Calculated properties

Cl5 Cu1 Li4 (R3m) by HSE => average volume per atom 20.5 Å3/atom
Ag2 Rb2 Se4 Zr1 (C222), at 1 GPa by GGA-PBEsol => average volume per atom 27.9 Å3/atom
Ge4 Hf1 V6 Zr1 (Amm2) by optB86b-vdW (remark: doubtful: it includes the strain energy of another functional's geometry) => heat of formation -0.46 eV per atom
Al1 As4 In6 P3 (R3m), at 3 GPa by MS1 => DOS within ~0.4 eV of EF 0.398 states/eV per atom
Cd1 Pb3 Se4 (I4/mmm) by LAK => heat of formation -0.68 eV per atom
S1 Se3 Sn2 (C2/m), C2/m order with 39% unlike pairs by rVV10 => E − E(Cm order, 50% unlike pairs) -0.529 meV atom⁻¹
Pd5 Te1 W1 (P4/mmm) by GGA-PBEsol => heat of formation -0.08 eV per atom
Mn1 Pt1 Te1 (R3m), -1.5% uniaxial strain along [1-100], other dimensions held by SOGGA => magnetic moment per atom 0.00 μB/atom
C28H12F4N4O2S2 (P-1), at 4 GPa by r2SCAN+D3(BJ)-ATM => average volume per atom 9.4 Å3/atom; vs experiment: C28H12F4N4O2S2 (P-1) at ambient pressure: volume = 11.58 Å³/atom (298 K, diffraction)
Ge1 Hg2 P4 Sn1 (I-4) by r²SCAN => C33 99.53 GPa, C44 49.13 GPa, Poisson's ratio (Hill) 0.279, polycrystalline P-wave velocity 4.364 km s⁻¹, aggregate shear-wave velocity VS 2.417 km s⁻¹, elastic Debye temperature θD 278.3 K
HfTiP (P-62m), -1% uniaxial strain along [11-20] by r²SCAN => mean strain normal to the load axis 0.268 %
RuPd3Ni2Si3 (Amm2) by HSE => average volume per atom 12.9 Å3/atom
Au2 Br1 Cl1 I4 (Pm), on the lattice of Cu2I4BrCl by HSE => computed band gap 1.78 eV
Cd2SbCl (R3m) by TPSS (remark: doubtful: it includes the strain energy of another functional's geometry) => heat of formation -0.26 eV per atom
Au4 La1 Sn1 (F-43m) by PET-OMat-S (machine-learned potential) => heat of formation -0.49 eV per atom
Nb2 Ru3 (I4/mmm) by DFT-LDA (remark: doubtful: it includes the strain energy of another functional's geometry) => heat of formation -0.07 eV per atom
Ga1 N4 Sc2 Y1 (P1), P1 order with 50% unlike pairs by MACE-MPA-0 (machine-learned potential) => average volume per atom 12.1 Å3/atom
Ga1 Pt1 V1 (Cmcm), -1.5% uniaxial strain along [010] by GGA-PBEsol => longest Pt bond length in the first coordination shell 2.827 Å, mean strain normal to the load axis 0.503 %
Sc2ZrNiCu2Ga3 (Imm2) by r²SCAN => average volume per atom 15.9 Å3/atom
Na2 Ni1 O4 Pd1 (P2/m), spins parallel by AM05 => DOS within ~0.4 eV of EF 0.382 states/eV per atom, spin polarization near EF 26.08 %, maximum site-projected spin moment 1.372 Bohr magnetons
B20 NiSi, +4.5% shear strain between [001] and [110] by OFR2 => DOS within ~0.2 eV of EF 0.331 states/eV per atom
C6H6Te6 (P21/c) by rVV10 => average volume per atom 18.7 Å3/atom
Ca3Tl4Al2 (C2/m) by PET-MAD-S 1.6 (machine-learned potential) => average volume per atom 26.4 Å3/atom
Ba1 Mo2 O11 Se2 (Cmc21) by GGA-PBEsol => longest Mo bond length in the first coordination shell 2.228 Å